Simulation summary

Formula; Space group; Case; Theory; Result; experiment
tetragonal Ga4NPAs2; P-4m2; -; GGA-PBEsol; V/N 18.8 Å³/atom; -
L10 PtCo; P4/mmm; -0.75% biaxial strain parallel to (001); PBEsol+SOC; magnetic moment 1.05 μB per atom; unstrained PtCo (P4/mmm): net moment = 1.2 μB/atom
orthorhombic TiCuIn2S4; Amm2; same cell size and shape as In2CuMnS4; PBEsol+DMFT; "largest persistent d-electron local moment in the paramagnet 0.502 μB; maximum instantaneous local moment of a d shell 1.579 μB; quasiparticle mass enhancement 1/Z 1.365"; -
tetragonal W5Sb4; I4/m; -; GGA-PBEsol; V/N 20.5 Å³/atom; -
MgZnLa2Ge2; Immm; -; HSE; elastic Debye temperature θD 301.9 K; -
trigonal CuZr2AsP; P3m1; -; r²SCAN; V/N 17.3 Å³/atom; -
orthorhombic Y4GeBiSe2; Imma; Imma configuration, 62% heteroatomic pairs; PET-OMAD-S (machine-learned potential); "shear sound speed (polycrystalline) 2.441 km s⁻¹; elastic Debye temperature θD 274.5 K"; -
tetragonal FeHfSi; P4/nmm; -; GGA-PBEsol; "elastic stiffness constant C33 277.0 GPa; elastic stiffness constant C44 81.83 GPa; Poisson's ratio (Hill) 0.278; polycrystalline longitudinal sound velocity 5.405 km s⁻¹; shear sound speed (polycrystalline) 2.998 km s⁻¹; elastic Debye temperature θD 407.1 K"; -
trigonal Ga6TeSe2S3; P3m1; +1.5% strain along the [1-100] axis, no transverse cell relaxation; rev-vdW-DF2; "strain energy Es 1.352 meV/atom; tension-positive uniaxial stress 1.347 GPa"; -
Y2S3; Fddd; +2% biaxial strain in the (001) plane, other dimensions held; r²SCAN; "reciprocal of the direction-averaged inverse hole effective mass 0.646 m₀; strain energy Es 7.356 meV/atom; average in-plane normal stress (+ tensile, − compressive) 2.257 GPa"; -
BaZnCd6; P4/mmm; -; PET-MAD-S 1.6 (machine-learned potential); lowest zone-centre optic mode frequency (negative when imaginary) 39.38 cm^-1; -
tetragonal TlBa2SbO6; P4/mmm; P4/mmm configuration, 33% heteroatomic pairs; PET-MAD-S 1.6 (machine-learned potential); energy per atom referenced to the Fm-3m atomic arrangement 62.59 meV/atom; -
cubic Cu3MoS4; P-43m; same cell size and shape as MoCu3Se4; GGA-PBEsol; magnetic moment 0.12 μB per atom; -
orthorhombic ordered Mg0.5Cd0.5O; Pmmn; -; BEEF-vdW; formation energy per atom -1.88 eV atom⁻¹; -
AlB2N2As; P3m1; -; PET-MAD-S 1.6 (machine-learned potential); formation energy per atom -0.48 eV atom⁻¹; -
monoclinic VNbHf2O8F2; Cm; 4 GPa; HSE; calculated Eg^dir 4.709 eV; -